Computed values

With LDA, we obtain for the gallium cobalt fluoride GaCoF6 (#148) a calculated electronic band gap of 0.0 eV.
With LDA, we obtain for NiSi (Pmmn) (+1.5% shear strain between [010] and [100]) a calculated electronic band gap of 0.0 eV. When unstrained NiSi (Pnma) is measured, the band gap is 0 eV (a metal, no gap).
Calculations on the cesium rubidium iridium sulfide Cs2RbIr3S6 (#8) with r²SCAN+SOC yield a calculated electronic band gap of 1.6 eV.
Calculations on Ga2TaAsO8 (#65) with DSH+SOC yield a calculated electronic band gap of 4.1 eV.
With vdW-DF3-opt2, we obtain for WCoCu intermetallic (#44) a calculated electronic band gap of 0.0 eV.
With HSE06, we obtain for NaCd2ScSe3S (#8) a calculated electronic band gap of 2.6 eV.
Calculations on ordered In0.5Ga0.5Se (#160) with r²SCAN+D3(BJ) yield a calculated electronic band gap of 1.0 eV.
Calculations on TaPt2SSe5 (#156) with HISS+SOC yield a calculated electronic band gap of 0.0 eV.
Calculations on TaAu5 intermetallic (#189) with HSE06 yield a calculated electronic band gap of 0.0 eV.
With LDA, we obtain for the sodium silver zirconium selenide NaAg3ZrSe4 (#215) a calculated electronic band gap of 1.0 eV.
With GW (G₀W₀@HSE06), we obtain for the copper scandium aluminum selenide Cu2ScAlSe4 (#121) a calculated electronic band gap of 2.4 eV.
Calculations on Ag2AlAsS4 (#1) with PBEsol yield a calculated electronic band gap of 1.1 eV.